{"formula": "ZrSi2C3", "sg": "I-4m2, #119", "xc": "PET-OMat-S (machine-learned potential)", "elastic constant C44 [GPa]": 30.78, "Poisson's ratio (Voigt–Reuss–Hill average)": 0.346, "speed of sound (longitudinal, polycrystalline) [km/s]": 7.899, "polycrystalline transverse sound velocity [km/s]": 3.830, "θD from elastic constants [K]": 553.9}
{"formula": "α-MnS", "sg": "Fm-3m", "xc": "SevenNet-0 (machine-learned potential)", "remark": "not the ground state", "atomic volume [Å³/atom]": 16.8, "expt.": "volume 17.82 Å³/atom (diffraction)"}
{"formula": "In2Al2As3Bi", "sg": "R3m, #160", "xc": "SevenNet-0 (machine-learned potential)", "lowest q = 0 optical phonon frequency ν_opt (minus sign if imaginary) [cm-1]": 30.27}
{"formula": "SnSSe", "case": "two-dimensional (2D) nanosheet", "xc": "r²SCAN", "in-plane ⟨Y2D⟩ [N/m]": 68.68}
{"formula": "ZnV3O6", "sg": "Cmmm, #65", "xc": "r²SCAN", "largest on-site spin moment [μ_B]": 1.510}
{"formula": "Al5GaN3P3", "sg": "Cm, #8", "xc": "MACE-MPA-0 (machine-learned potential)", "isotropic shear modulus μ (Hill approximation) [GPa]": 43.34, "Young's modulus (Voigt–Reuss–Hill average) [GPa]": 114.8, "Poisson's ratio (Voigt–Reuss–Hill average)": 0.324, "calculated Vickers hardness (empirical relation) [GPa]": 6.544, "speed of sound (longitudinal, polycrystalline) [km/s]": 7.307, "polycrystalline transverse sound velocity [km/s]": 3.726}
{"formula": "Sr2Br3I", "sg": "P-6m2, #187", "case": "(10-10) biaxial strain, ε = +1.5%", "xc": "LDA", "unit cell dimension c [Å]": 12.09, "mass density [g/cc]": 3.254, "average distance from each atom to its closest neighbor [Å]": 2.963, "shortest bond length from Br to its first coordination sphere [Å]": 2.905, "longest center-to-vertex distance in the Br coordination polyhedron [Å]": 2.971, "out-of-plane strain ε⊥ for the (10-10) orientation [%]": -1.483}
{"formula": "Ge2ZrTiO6", "sg": "Pmm2", "xc": "PBE", "harmonic mean of the directional hole effective masses [m0]": 0.821}
{"formula": "AlGaInP3", "sg": "P3m1, #156", "xc": "PBE", "electron effective mass [m0]": 0.11}
{"formula": "Ta2O5", "sg": "Cmmm, #65", "case": "(010) biaxial strain, ε = -1.5%", "xc": "LAK", "harmonic mean of the directional hole effective masses [m0]": 1.984}
{"formula": "Hf4ZrN5", "sg": "Immm", "case": "+1% biaxial strain in the (001) plane", "xc": "r²SCAN", "longest center-to-vertex distance in the Hf coordination polyhedron [Å]": 2.287, "out-of-plane strain ε⊥ for the (001) orientation [%]": -0.740}
{"formula": "WMnC2", "sg": "Amm2, #38", "xc": "PBEsol", "mass density [g/cc]": 12.15, "average distance from each atom to its closest neighbor [Å]": 1.785, "a [Å]": 2.619, "lattice parameter b [Å]": 3.772, "unit cell dimension c [Å]": 7.272, "mean bond length between the W site and its 15 nearest neighbours [Å]": 2.516}